CaNSr (P3m1, No. 156) (scheme: MBD-FI, parts: layers) was studied in HSE06+TS, where its HSE06+TS exfoliation energy equals 126.0 meV/Å².
Within HSE06 hybrid DFT, AsCdNdO (R-3m, No. 166) (remark: 4f levels left out) is found to have a computed direct band gap of 1.50 eV and a computed SOC-corrected band gap of 1.29 eV.
Within r2SCAN+U, the neutral O vacancy in barium nickelate (BaNiO3) (R-3m, No. 166) (in the oxygen-rich limit) is found to have an E_f of 0.51 eV.
Fe2OsRh (Fm-3m) was studied in r2SCAN meta-GGA, where its density equals 12.79 g/cm³, its energy above the lowest-energy combination of other phases equals 126 meV per atom, its cohesive energy per atom equals 5.72 eV atom⁻¹ and its DOS at the Fermi level equals 0.46 per eV per atom.
Within r2SCANh, AuO36Ta11Y4 (P-1, No. 2) is found to have a computed SOC-corrected band gap of 2.39 eV, a density of 8.13 g/cm³ and an energy above the lowest-energy combination of other phases of 46 meV per atom.
Within r2SCAN+rVV10, CdF35K17Mg9O (I4mm, No. 107) is found to have a rigidity modulus of 29 GPa and a Young's modulus of 75 GPa.
Ti3Ta3Ru8Sn2 (Pm-3m) was studied in r2SCAN+rVV10, where its cell volume per atom equals 15.2 Å^3/atom.
CN2TaTi2 (P6_3/mmc, No. 194) was studied in r2SCAN meta-GGA, where its density equals 8.72 g/cm³, its energy above the lowest-energy combination of other phases equals 74 meV per atom, its cohesive energy per atom equals 7.20 eV atom⁻¹ and its DOS at the Fermi level equals 0.41 per eV per atom.
Nb5S6F6 (C2/c) was studied in r2SCAN+rVV10, where its cell volume per atom equals 17.5 Å^3/atom.
CoNiGaSnGe (P3m1) was studied in r2SCAN, harmonic, where its lowest Γ-point optical phonon frequency (r2SCAN, negative if imaginary) equals 104 1/cm, its largest vibrational wavenumber at the Brillouin-zone centre (r2SCAN, LO shift omitted) equals 274 1/cm, its lowest cell-doubling phonon frequency (r2SCAN, negative if imaginary) equals 51 1/cm, its max. imag. phonon freq. (r2SCAN, listed as negative, 0 if none) equals 0 1/cm, its highest frequency in the r²SCAN phonon dispersion equals 277 1/cm and its first moment of the normalized r2SCAN phonon density of states equals 155 1/cm.
Within HSE06 hybrid DFT, MoS2Se2W (P3m1, No. 156) is found to have a computed direct band gap of 1.80 eV and a computed SOC-corrected band gap of 1.31 eV. Measurements on MoS2Se2W (alloy, P63/mmc) find an optical gap of 1.74 eV (nanostructure, UV-Vis absorbance).
Within r2SCAN+rVV10, the (120) surface plane of aluminum antimonate (AlSbO4) (Pna2_1, No. 33) is found to have a γ_surf of 1.83 J/m².
Ag7GdSe8Sn3Te4Zn (P1, No. 1) was studied in r2SCAN+rVV10, where its E_form equals -0.39 eV atom⁻¹.
Within r2SCAN+rVV10, K3NbS3Te (Pnma, No. 62) is found to have a rigidity modulus of 8 GPa and a Young's modulus of 20 GPa.
SSbTa4 (Pmma, No. 51) was studied in r2SCAN meta-GGA, where its computed band gap E_g equals 0.00 eV.
BaTi2O5 (C2) was studied in DFT (PBEsol), where its weighted surface energy of the Wulff shape equals 0.83 J/m², its particle elongation (Gibbs–Wulff construction) equals 1.12, its Wulff shape sphericity Ψ equals 0.87 and its formation energy at a particle size of 5 nm equals -3.102 eV atom⁻¹.
the (110) half-Heusler RhScTe surface was studied in r2SCAN meta-GGA (remark: on (110), next to Rh and Sc), where its final-state energy for H2 dissociation onto adjacent sites (r2SCAN) equals -0.96 eV.
Within r2SCAN meta-GGA, Ga3La3Mo2O12 (Ia-3d, No. 230) is found to have a rigidity modulus of 60 GPa and a Young's modulus of 159 GPa.
the (100) N3ScTi5 surface (Pmn2_1, No. 31) was studied in r2SCAN meta-GGA, where its γ_surf equals 2.54 J/m².
Sm2O2(CO3) (C2/c) was studied in r2SCAN meta-GGA, where its high-frequency dielectric constant equals 3.56, its lowest optical phonon frequency ω_opt(Γ) equals 51 1/cm and its frequency of the highest optical mode at the Γ point (LO–TO splitting included) equals 1592 1/cm.
Within optB86b-vdW, AlNbF8 (P-1) is found to have a density of 3.38 g/cm³ and an energy above the lowest-energy combination of other phases of 2 meV per atom.
FO35Pb12TcTi11 (P1, No. 1) was studied in r2SCAN meta-GGA, where its bulk modulus B equals 77 GPa.
Within r2SCAN+U, scaled to measurement, MgZrF6 (P312) is found to have a photoluminescence (PL) emission energy of divalent manganese from r2SCAN with a Hubbard U correction of 2.11 eV.
ZrC53 (F-43m) was studied in r2SCAN meta-GGA, where its density equals 3.75 g/cm³, its energy above the lowest-energy combination of other phases equals 402 meV per atom and its cohesive energy per atom equals 7.21 eV atom⁻¹.